Y4Si5Ge3 (C2) (on the lattice of Y4Sn3Si5) was studied in r2SCAN meta-GGA, where its density of states within about 0.4 eV of the Fermi level equals 0.403 states/eV per atom.

Within DFT (PBEsol), LiYbAg2P2 (P-3m1, no. 164) is found to have a bulk modulus of 82 GPa.

In2Au4BiSb (Amm2, no. 38) (+1.6% uniaxial deformation along [010]) was studied in DFT (PBEsol), where its volume equals 21.8 Å³/atom.

Within PET-OMat-S (machine-learned potential), SrPdNiAl5 (Imm2, no. 44) is found to have a lowest optical phonon at the zone centre (negative if imaginary) of 64.92 cm⁻¹.

PdAuIn (I4mm, no. 107) (uniaxial strain ∥ [001]: -2.25%, transverse dimensions constant) was studied in DFT-LDA, where its theoretical band gap equals 0.00 eV.

Within r2SCAN meta-GGA, TaNbW6 (Amm2, no. 38) is found to have a volume of 16.4 Å³/atom.

Within DFT (PBEsol), Mg2Si (Fm-3m) is found to have a shear modulus (Hill average) of 46.31 GPa, a Young's modulus (Hill average) of 109.2 GPa, an elastic constant C11 of 119.2 GPa, an elastic constant C12 of 25.28 GPa, an elastic constant C44 of 45.88 GPa and a Poisson's ratio (Hill average) of 0.178. Measurements on Mg2Si (Fm-3m) find a shear modulus of 47.6 GPa (Voigt average from measured stiffnesses), a Young's modulus of 110 GPa (resonant ultrasound), a C11 of 121 GPa (300 K), a C12 of 22 GPa, a C44 of 46.4 GPa (sound velocities) and a Poisson's ratio of 0.18.

Within rev-vdW-DF2, Sn3SSe3Te2 (P3m1, no. 156) (ordered P3m1 structure with 0% unlike-atom pairs) is found to have an energy of formation of -0.25 eV/atom.